Task: estimate the B3LYP result for Ga3As2Sb in I-4m2, #119 (in the unit cell of Al3As2Sb).
Answer: calculated VBM–CBM gap 1.02 eV

Q: What does DFT-PBE give for HfZr2N3 in P-3m1, #164 (+1% uniaxial deformation along [11-20])?
A: The calculated VBM–CBM gap is 0.00 eV.

Task: estimate the HSEsol result for ScGa3O6 in P-3m1, #164.
Answer: calculated VBM–CBM gap 4.04 eV

Q: What does DFT-PBE give for Ti3VSi4 in Pmmm?
A: The calculated VBM–CBM gap is 0.00 eV.

Q: What does PBE+rVV10L give for WAs2 in I4/mmm, #139?
A: The calculated VBM–CBM gap is 0.00 eV.

Task: estimate the TASK result for AlVO4 in I-4m2, #119 (biaxially strained by +1% in the (100) plane, cell otherwise fixed).
Answer: calculated VBM–CBM gap 1.01 eV

Q: What does DFT-r2SCAN give for WRuO4 in Cmmm, #65 ((010) biaxial strain, ε = +2%)?
A: The calculated VBM–CBM gap is 0.00 eV.

Task: estimate the HSE03 result for LaAlO3 in P3m1, #156.
Answer: calculated VBM–CBM gap 3.59 eV
In the lab, LaAlO3 (perovskite, R-3c) shows a band gap of 5.6 eV.

Task: estimate the DFT-r2SCAN result for HfMoCSi in R3m (on the lattice of NbMoCSi).
Answer: calculated VBM–CBM gap 0.00 eV

Task: estimate the DFT-HSE06 result for Hf3ZrS5Se3 in Pm, #6 (under uniaxial strain of +4.5% in the [100] direction, other dimensions fixed).
Answer: calculated VBM–CBM gap 1.31 eV

Task: estimate the LAK result for RuCoPtSi6 in Imm2, #44.
Answer: calculated VBM–CBM gap 0.00 eV

Task: estimate the DFT-r2SCAN result for ZnNiB in Pmn21, #31.
Answer: calculated VBM–CBM gap 0.00 eV

Task: estimate the HSE06@PBE result for CsCaI2Br in Pmmm (+1% biaxial strain in the (001) plane).
Answer: calculated VBM–CBM gap 4.71 eV

Q: What does PBE+D3(BJ) give for ordered MgS0.5Se0.5 in R3m, #160?
A: The calculated VBM–CBM gap is 2.53 eV.

Task: estimate the DFT-PBE result for VNbO4 in I-4m2, #119.
Answer: calculated VBM–CBM gap 0.00 eV

Task: estimate the vdW-DF-C09 result for ScInAlN3 in Cm.
Answer: calculated VBM–CBM gap 2.08 eV

Task: estimate the DFT (LDA) result for Li2ErIn in Fm-3m, #225.
Answer: calculated VBM–CBM gap 0.00 eV

Q: What does HSE06@PBE give for BaSrZr2O6 in Imm2, #44?
A: The calculated VBM–CBM gap is 5.31 eV.

Q: What does DFT-PBE give for NiCuAl3 in P3m1, #156 (under an applied pressure of 2.5 GPa)?
A: The calculated VBM–CBM gap is 0.00 eV.

Q: What does GW (G₀W₀@PBE) give for cubic SrSnO3 in Pm-3m, #221?
A: The calculated VBM–CBM gap is 2.49 eV.
Measurements on SrSnO3 (Pnma) find a band gap of 4.0 eV (approximate value).

Task: estimate the HSE06@PBE result for ordered W0.5Mo0.5S2 in P-6m2, #187 (under an applied pressure of 1.5 GPa).
Answer: calculated VBM–CBM gap 1.16 eV
Experiment gives W0.5Mo0.5S2 (alloy, P63/mmc) at ambient pressure a band gap of 1.4 eV (photoluminescence at ambient conditions).

Task: estimate the HSEsol result for GaAl2B2N5 in R3m, #160 (R3m site ordering, fraction of unlike pairs = 25%).
Answer: calculated VBM–CBM gap 3.89 eV

Q: What does DFT-PBE give for ordered Ta0.5Nb0.5N in P-6m2, #187 ((0001) biaxial strain, ε = +3%)?
A: The calculated VBM–CBM gap is 0.00 eV.

Task: estimate the DFT (LDA) result for Nb8C5N in Cmmm (-1% biaxial strain in the (010) plane).
Answer: calculated VBM–CBM gap 0.00 eV